CePdAl3 (I4mm): theory against experiment

Lattice constant a. Calculations give 4.272 Å with r2SCAN and 4.25 Å with PBEsol. Experiment gives 4.344 Å (powder X-ray diffraction) and 4.343 Å (tetragonal BaNiSn3-type, diffraction).

Lattice constant c. Calculations give 10.68 Å with r2SCAN and 10.62 Å with PBEsol. Measurements give 10.578 Å (tetragonal BaNiSn3-type, diffraction) and 10.591 Å (powder X-ray diffraction).